DFT results

BaHfAl4 in F-43m was studied in DFT (PBE), where its DOS near EF (about ±0.2 eV) equals 0.729 states/eV per atom. Within GLLB-SC, GeBi3SbTe7 in P3m1 is found to have a computed Eg (direct) of 0.714 eV. Ta2Nb2C3Si in R3m was studied in MACE-MPA-0 (machine-learned potential), where its G_Hill equals 95.20 GPa, its Young's modulus (Voigt–Reuss–Hill average) equals 251.8 GPa, its c11 equals 412.4 GPa, its c12 equals 163.1 GPa, its c13 equals 172.8 GPa and its c33 equals 307.4 GPa. Within DFT-LDA, K2ClBr in R-3m (-3% biaxial strain in the (0001) plane) is found to have a computed E_gap of 4.2 eV. cadmium(II) fluoride in P4_2/mnm ((001) plane strained biaxially by +1.2%) was studied in DFT (PBE), where its cell volume per atom equals 16 Å³/atom. Experiment gives unstrained CdF2 (Fm-3m) a volume of 13.03 Å³/atom (diffraction). ordered In0.75Al0.25N in P3m1 was studied in r2SCAN meta-GGA, where its c13 equals 98.86 GPa, its c33 equals 286.4 GPa, its c44 equals 55.12 GPa, its ν_VRH equals 0.315, its theoretical Vickers hardness (Hv, empirical model) equals 9.735 GPa and its polycrystalline longitudinal sound velocity equals 6.201 km s⁻¹. Within CHGNet 0.3.0 (machine-learned potential), ordered Sn0.5Ge0.5Se in R-3m ((0001) plane strained biaxially by +2.4%) is found to have a cell volume per atom of 25 Å³/atom. Cd2AsCl in R3m was studied in DFT (PBEsol) (remark: without LO-TO splitting), where its highest Γ-point phonon frequency equals 225 cm⁻¹. Within DFT-LDA, Sn2Cu5Te7 in C2 (-1% uniaxial strain parallel to [001]) is found to have a DOS near EF (about ±0.4 eV) of 0.274 states/eV per atom. Within r2SCAN meta-GGA, LiPdVO4 in Imma is found to have a magnetization M of 0.0 μB per atom. NiAs-type chromium antimonide (NSP calculation) was studied in SCAN (remark: doubtful: it includes the strain energy of another functional's geometry), where its energy relative to the FM-initialized state equals 919.6 meV per Cr atom. Within mBJ, zincblende gallium(III) phosphide in F-43m is found to have a computed Eg (direct) of 2.722 eV. Experiment gives it a smallest direct gap of 2.9 eV (extrapolated to 0 K, photoconductivity).